How well do first-principles methods describe Rb2MnCl6 (Fm-3m)?

Lattice constant a
- calculated, r2SCAN meta-GGA: 9.904 Å
- measured: 9.82 Å (K2PtCl6 type, X-ray powder diffraction)
- measured: 9.838 Å (powder X-ray diffraction)

Curie-Weiss temperature
- calculated, r2SCAN+U+rVV10 fit to orders: -21 K
- calculated, r2SCAN+U+rVV10: -21 K
- calculated, r2SCAN+U fit to orders: -16 K
- measured: -26 K (K2PtCl6 type)

Volume
- calculated, r2SCAN+rVV10: 25.7 Å³/atom
- calculated, r2SCAN+U+rVV10: 25.83 Å³/atom
- calculated, r2SCAN meta-GGA: 26.97 Å³/atom
- calculated, r2SCAN+U: 27.12 Å³/atom
- measured: 26.45 Å³/atom (diffraction)